Computed values

Compound & Symmetry & System & experimental value & Functional & Result \\
\hline
Sc2Ni12P7 & P-6 & - & - & r2SCAN & ρ_calc 6.82 g/cm3; energy relative to competing phases -27 meV per atom; energy of cohesion 4.97 eV atom⁻¹; density of states at the Fermi energy 0.52 per eV per atom \\
CsSrBiO3 & P63mc & - & - & r2SCAN & atomic volume 21.3 A^3/atom \\
Sc2Zr3Si3 & P63/mcm & - & - & PBEsol & ρ_calc 5.00 g/cm3; density of states at the Fermi energy 0.44 per eV per atom \\
BaNbVO6 & Pc & - & - & r²SCAN, of the electrons alone, at long wavelengths & index of refraction 2.211; n_max − n_min 0.164 \\
Zn3ONBr & P3m1 & - & - & r²SCAN+rVV10 & atomic volume 15.2 A^3/atom \\
ZrTe4Se & Cmcm & - & - & r²SCAN+D4 & atomic volume 33.0 A^3/atom \\
Y2GeI2 & R-3m & - & - & HSE06 & calculated minimum direct band gap 1.02 eV; calculated E_gap with SO coupling 0.45 eV \\
double perovskite Cs2InSbCl6 & - & - & - & a calculation of effective masses (r²SCAN on HSE06's structure, without spin-orbit coupling) & avg. mh* 0.13 m0; DOS effective mass of electrons mde 1.12 m0; effective electron mass mn* in the direction of lowest mass 0.39 m0; maximum directional electron effective mass 0.39 m0; energy separation to the next conduction band at the CBM 0.00 eV; hole DOS mass 0.12 m0 \\
ZnSc2Se4 & Fd-3m & - & band gap 1.35 eV (powder, diffuse reflectance) & HSE06 & calculated minimum direct band gap 1.01 eV \\
rhombohedral Ba2BiSbO6 & - & - & - & r2SCAN & ρ_calc 7.41 g/cm3; energy relative to competing phases -42 meV per atom; energy of cohesion 4.83 eV atom⁻¹ \\
TiB & Cmcm & - & TiB (Pnma): density 4.5 g/cm³, cohesive energy 279 kcal/mol (298 K) & r2SCAN & ρ_calc 4.60 g/cm3; energy relative to competing phases -14 meV per atom; energy of cohesion 6.31 eV atom⁻¹; density of states at the Fermi energy 0.46 per eV per atom \\
FrLaO2 & P63/mmc & - & - & HSE06 & calculated minimum direct band gap 4.13 eV; ρ_calc 7.52 g/cm3; energy relative to competing phases -14 meV per atom \\
Rb2BiInBr6 & I4/m & - & - & r²SCAN+rVV10 & atomic volume 38.1 A^3/atom \\
K4Al3Si3O12Cl & P-43n & - & - & r2SCAN & static dielectric constant κ 4.4 \\
LiSbSe2 & C2/c & - & - & HSE06 & atomic volume 24.1 A^3/atom \\
SrGaZrN3 & R3m & - & - & r²SCAN+rVV10 & net magnetic moment μ 0.00 μB/atom \\
beryllium imide (BeNH) & P4/nmm & - & - & HSE06 & calculated VBM–CBM gap 4.64 eV \\
cubic perovskite BaNbO3 & Pm-3m & - & - & linear response in r²SCAN & EPC constant λ calculated with r2SCAN 0.20 \\
ScBe2Ge2 & P-3m1 & - & - & r2SCAN & E_f -0.26 eV atom⁻¹ \\
Li2SeCl6 & P-31m & - & - & r2SCAN & E_f -1.06 eV atom⁻¹ \\
NaLi2As & I-4m2 & - & - & r²SCAN, of the electrons alone, at long wavelengths & index of refraction 2.670; n_max − n_min 0.003 \\
RbICl2 & P21/c & - & RbICl2 (Pnma): formation enthalpy -491.3 kJ/mol (powder, reaction calorimetry with aqueous silver nitrate) & r²SCAN+rVV10 & E_f -1.32 eV atom⁻¹ \\
Li4Au2InSn & R3m & - & - & r2SCAN & energy width ΔE of the transparent range above the lowest plasmon resonance 0.00 eV; energy width of the hyperbolic regime 0.00 eV; metric chroma (C*) 59; CIE L* 89; a* value -10; b* 58 \\
calcium magnesium orthosilicate (CaMgSiO4) & I-4 & - & CaMgSiO4 (monticellite, Pnma): formation enthalpy -2251 kJ/mol (298 K) & r²SCAN+rVV10 & E_f -3.10 eV atom⁻¹ \\
Li2TlAs & R3m & - & - & r2SCAN & net magnetic moment μ 0.00 μB/atom \\
Rb2ScInO4 & I-4 & - & - & r2SCAN & net magnetic moment μ 0.00 μB/atom \\
HfTiCl2 & R3m & - & - & r2SCAN & E_f -1.43 eV atom⁻¹ \\
W2O5Cl2 & Fmm2 & gap: HSE06 & - & the Bethe-Salpeter equation (on r²SCAN's bands, from HSE06's gap) & E_opt (lowest bright exciton, band gap from HSE06) 2.96 eV \\
B2SO6 & Ibam & - & - & r²SCAN+rVV10 & E_f -1.97 eV atom⁻¹ \\
Li2Hg & P6/mmm & - & - & r2SCAN & atomic volume 17.1 A^3/atom \\
Cu3GaS4 & I-42m & - & - & r2SCAN & net magnetic moment μ 0.00 μB/atom \\
Cs2BiH & Pnma & - & - & r2SCAN & atomic volume 44.6 A^3/atom \\